First-principles data

As measured, ZrZn2 (Fd-3m) has a volume of 16.86 Å³/atom (diffraction). At the PET-MAD-S 1.6 (machine-learned potential) level, C15 ZrZn2 in Fd-3m shows an average volume per atom of 16.4 Å3/atom.
At the PET-OMat-S (machine-learned potential) level, Pt2Ni2GeSi3 in Pm (+0.75% uniaxial strain along [100]) shows an average volume per atom of 14.1 Å3/atom.
According to PBEsol, Ba3ZrTi2O9 in Pmm2 has an average electron effective mass of 0.70 m_0.
At the MACE-MPA-0 (machine-learned potential) level, Ti2HfO5 in Cm (-1.2% biaxial strain in the (001) plane) shows an E_strain of 1.319 meV per atom and an average of the two in-plane principal stresses (tension taken as positive) of -1.374 GPa.
Measurements on V2O5 (Pmmn) find a formation enthalpy of -1561.5 kJ/mol. According to PBE, V2O5 in Pmm2 (remark: doubtful: it includes the strain energy of another functional's geometry) has a formation energy per atom of -2.07 eV/atom.
In experiments on WO3 (phase not stated), the Debye temperature is 380 K (1 to 55 K, calorimetric, heat capacity). According to PET-OMAD-S (machine-learned potential), α-WO3 in P4/nmm has an elastic-constant Debye temperature T_D of 509.6 K.
According to GFN1-xTB (tight binding), InGa5N6 in Cm (+3% biaxial strain in the (001) plane) has an average volume per atom of 14.0 Å3/atom.
At the PBEsol level, Mg3Zn2O5 in C2/m (+1.5% uniaxial strain along [001]) (remark: doubtful) shows a m_h* (harmonic average over directions) of 0.979 m_0.
According to revPBE, tetragonal perovskite PbTiO3 (-0.75% uniaxial strain along [110]) has an E_strain of 0.433 meV per atom and a σ_uniaxial (tensile > 0) of -1.254 GPa.
According to PBE+D3(BJ), HfSe2 in P6_3/mmc has an average volume per atom of 24.3 Å3/atom.
Experiment gives unstrained RuSi (FeSi type, P213) a density of 8.25 g/cm³. According to PBEsol, FeSi-type RuSi (+0.75% biaxial strain in the (001) plane) has a density of 8.261 g cm⁻³, a nearest-neighbor distance averaged over all atoms of 2.382 Å, a minimum first-shell distance around Ru of 2.382 Å, a maximum first-shell bond length around ruthenium of 2.884 Å and an out-of-plane strain ε_⊥ for the (001) orientation of -0.800 %.
According to PW91, SrPbHf2O6 in Amm2 has a m_h* (harmonic average over directions) of 0.675 m_0.
When unstrained ScNbO4 (monoclinic wolframite-type, P2/c) is measured, the band gap is 4.8 eV (powder, UV-vis diffuse reflectance). At the PBEsol level, ScNbO4 in P-4m2 (on the lattice of YNbO4) shows a calculated VBM–CBM gap of 1.88 eV.
According to r²SCAN, BaSrMgReO6 in F-43m has a density of states within about 0.2 eV of the Fermi energy of 0.359 states/eV per atom, a degree of spin polarisation around E_F of 99.45 % and a maximum atom-resolved spin moment of 0.818 Bohr magnetons.
According to vdW-DF, RuIrO4 in P2_1/c (-1.5% biaxial strain in the (001) plane) has a density of states within about 0.4 eV of the Fermi energy of 0.568 states/eV per atom.
When LaN (Fm-3m) is measured, the volume is 18.62 Å³/atom (diffraction). According to PBE, B1 LaN has an average volume per atom of 18.7 Å3/atom.
According to PBEsol, Pb2HfZrO6 in P4/mmm (remark: doubtful) has an average electron effective mass of 0.27 m_0.
At the MACE-MPA-0 (machine-learned potential) level, Sc4Ir7Co in C2/m (+2.4% uniaxial strain along [001], other dimensions held) shows an E_strain of 8.905 meV per atom and a σ_uniaxial (tensile > 0) of 7.021 GPa.
According to r²SCAN, ZrV2SSe5 in P3m1 (-3.6% biaxial strain in the (0001) plane, other dimensions held) has a density of states within about 0.2 eV of the Fermi energy of 0.381 states/eV per atom, a degree of spin polarisation around E_F of 53.72 % and a maximum atom-resolved spin moment of 1.253 Bohr magnetons.
According to GFN1-xTB (tight binding), B2NP in P3m1 (at 2 GPa) has a calculated VBM–CBM gap of 0.00 eV.
At the LAK level, ordered Sn0.375Si0.625 in P-43m (at 2 GPa) shows a calculated VBM–CBM gap of 0.99 eV.
According to r²SCAN, MoSnS4 in Cmmm (on the lattice of VSnS4) has a calculated VBM–CBM gap of 0.00 eV.
According to HSE06@PBE, BaMgSe2 in R-3m (at 2 GPa) has a calculated minimum vertical band gap of 2.908 eV.
At the PBEsol level, BaPbTi2O6 in Pm (-1% biaxial strain in the (001) plane) shows an average volume per atom of 12.4 Å3/atom.
At the PBE level, MgO2 in I41/amd shows an average volume per atom of 12.8 Å3/atom.
According to PBEsol, a sheet of PtSSe (-0.8% biaxial strain in its plane) has a nearest-neighbor distance averaged over all atoms of 2.422 Å, a vertical distance between the top and bottom atoms of 2.560 Å, a minimum first-shell distance around Pt of 2.398 Å and a maximum first-shell bond length around platinum of 2.471 Å.
At the PBE+D3(BJ) level, demicheleite-(Br) (BiSBr) (-4.5% biaxial strain in the (100) plane) shows a lowest zone-center optical phonon frequency (negative if imaginary) of 28.94 cm^-1, a one-third of the trace of the high-frequency dielectric tensor of 9.286 and a mean long-wavelength refractive index of 3.047.
According to rev-vdW-DF2, Sc2TaBiO8 in I-4 has a calculated minimum vertical band gap of 1.723 eV.
At the PBE level, Tl in P6_3/mmc (remark: doubtful: the k-mesh, or the interpolation on it, may be too coarse; without LO-TO splitting) shows a highest phonon wavenumber at q = 0 (without LO–TO splitting) of 80 cm^-1.
At the PET-MAD-S 1.6 (machine-learned potential) level, TiAs in P63/mmc shows an average volume per atom of 17.3 Å3/atom.
At the LDA level, Ge3C2 in Imm2 shows a formation energy per atom of 0.70 eV/atom.
At the PBE level, CSi3 in P3 shows an average volume per atom of 15.0 Å3/atom.